AgCu5Al2 (#166) by EAM (force field) -> lowest optical phonon at the zone centre (negative if imaginary) 69.67 cm⁻¹
Ge2Sc2Te5 (P-3m1) by rVV10 -> lowest optical phonon at the zone centre (negative if imaginary) -28.89 cm⁻¹
Cs2SiF6 (#225), -1% axial strain in the [111] direction by DFT-PBEsol -> lowest optical phonon at the zone centre (negative if imaginary) 60.85 cm⁻¹, mean electronic relative permittivity 2.058, long-wavelength refractive index (mean over directions) 1.435, birefringence (extraordinary less ordinary index) 0.000; vs experiment: unstrained Cs2SiF6 (Fm-3m): refractive index = 1.38 (at 589.3 nm)
La3ScO6 (#156) by MACE-MPA-0 (machine-learned potential) -> lowest optical phonon at the zone centre (negative if imaginary) -55.24 cm⁻¹
Cd2ZnTe3 (#44), (010)-plane biaxial strain: -3%, cell clamped out of plane by DFT-PBEsol -> lowest optical phonon at the zone centre (negative if imaginary) 30.04 cm⁻¹
MgCd2SSe2 (#44), (001)-plane biaxial strain: -3.6%, cell clamped out of plane by DFT-PBE -> lowest optical phonon at the zone centre (negative if imaginary) 34.80 cm⁻¹
InAlN2 (#156), under biaxial strain of -0.8% in the (0001) plane by CHGNet 0.3.0+D3(BJ) (machine-learned potential) -> lowest optical phonon at the zone centre (negative if imaginary) 109.6 cm⁻¹
K2Cu2SeTe (P4mm) by DFT-PBEsol -> lowest optical phonon at the zone centre (negative if imaginary) -25.37 cm⁻¹
hcp Co (P63/mmc) by DFT-PBEsol -> lowest optical phonon at the zone centre (negative if imaginary) 162.0 cm⁻¹
Hf2SnGeO8 (#65) by DFT-PBEsol -> lowest optical phonon at the zone centre (negative if imaginary) 81.85 cm⁻¹, mean electronic relative permittivity 4.609, long-wavelength refractive index (mean over directions) 2.147
zinc blende SiGe, under biaxial strain of +1.6% in the (110) plane by PET-MAD-S 1.6 (machine-learned potential) -> lowest optical phonon at the zone centre (negative if imaginary) 396.4 cm⁻¹
In3GaSe3S (#156), under biaxial strain of -1.5% in the (0001) plane by PBE+D3(BJ) -> lowest optical phonon at the zone centre (negative if imaginary) 18.71 cm⁻¹